| formula | space group | case | theory | result | measured |
|---|---|---|---|---|---|
| C3H9ClSi | P21/m | - | PET-OMAD-S+D3(BJ) (machine-learned potential) | volume 10.2 Å³ per atom | volume = 11.72 Å³/atom (157 K, diffraction) |
| CaGe2 | P42/mnm, no. 136 | - | mTASK | density of states within about 0.2 eV of the Fermi level 0.169 states/eV per atom | - |
| chalcopyrite AgGaTe2 | - | P = 2 GPa | MS0 | volume 28.9 Å³ per atom | AgGaTe2 (I-42d) at ambient pressure: volume = 29.51 Å³/atom (diffraction) |
| Hf3FeRh2 | P4/mmm, no. 123 | (001) plane strained biaxially by +2.4%, remaining dimensions unchanged | AM05 | density of states within about 0.2 eV of the Fermi level 0.789 states/eV per atom; spin polarisation near the Fermi level 19.62 %; largest spin moment on one atom 1.055 μB | - |